Calculated properties

Task: estimate the r²SCAN+D3(BJ) result for a 2D sheet of ZrSn₃S₈ (zirconium tin sulfide) in C2/m, no. 12 (1 layer).
Answer: formation energy -0.80 eV per atom

Q: What does DFT (PBEsol) give for InYH₆O₆ in P-6, no. 174?
A: The formation energy is -1.62 eV per atom.

Task: estimate the DFT (PBE) result for WTiZrHfSi₈ in P2, no. 3.
Answer: formation energy -0.45 eV per atom

Task: estimate the PET-OMAD-S (machine-learned potential) result for ScTaGe₄ (scandium tantalum germanide) in F222, no. 22.
Answer: formation energy -0.41 eV per atom

Q: What does DFT (LDA) give for 2H-TaS2 in P63/mmc (remark: doubtful: it includes the strain energy of another functional's geometry)?
A: The formation energy is -1.23 eV per atom.
Experimentally, TaS2 (P63/mmc) has a formation enthalpy of -354 kJ/mol (powder, Kubaschewski's thermochemical tables).

Task: estimate the rev-vdW-DF2 result for PbGe₃STe₂Se in Pm, no. 6.
Answer: formation energy -0.24 eV per atom

Task: estimate the DFT (PBE) result for CuGaS2 in P3m1.
Answer: formation energy -0.49 eV per atom

Q: What does DFT (PBEsol) give for BTaO₄ in I4₁/amd, no. 141?
A: The formation energy is -2.83 eV per atom.

Q: What does PET-MAD-S 1.6 (machine-learned potential) give for Bi₂Cl₅F in I4/mmm, no. 139?
A: The formation energy is -1.29 eV per atom.

Task: estimate the DFT (PBE) result for Pt2Si in I4/mmm (remark: doubtful: it includes the strain energy of another functional's geometry).
Answer: formation energy -0.65 eV per atom
As measured, it has a formation enthalpy of -213 kJ/mol, or -0.737 eV/atom (298 K).

Q: What does DFT (PBEsol) give for W2MoN3 in P3m1 (remark: doubtful: it includes the strain energy of another functional's geometry)?
A: The formation energy is -0.23 eV per atom.

Q: What does AM05 give for Ru2GeSi in P21 (remark: doubtful: it includes the strain energy of another functional's geometry)?
A: The formation energy is -0.51 eV per atom.

Task: estimate the DFT (LDA) result for a 2D sheet of CuGaI₄ (copper gallium iodide) in C2/m, no. 12 (1 layer).
Answer: formation energy -0.64 eV per atom

Task: estimate the PBE+D3(BJ) result for BiSbI₆ in R-3, no. 148.
Answer: formation energy -0.74 eV per atom

Q: What does MACE-MPA-0 (machine-learned potential) give for aluminum oxide in R-3, no. 148?
A: The formation energy is -3.11 eV per atom.
As measured, Al2O3 (corundum, R-3c) has a formation enthalpy of -1675.7 kJ/mol (single crystal, 298.15 K, combustion calorimetry).

Task: estimate the DFT (PBEsol) result for VCoSi (vanadium cobalt silicide) in F-43m, no. 216.
Answer: formation energy -0.61 eV per atom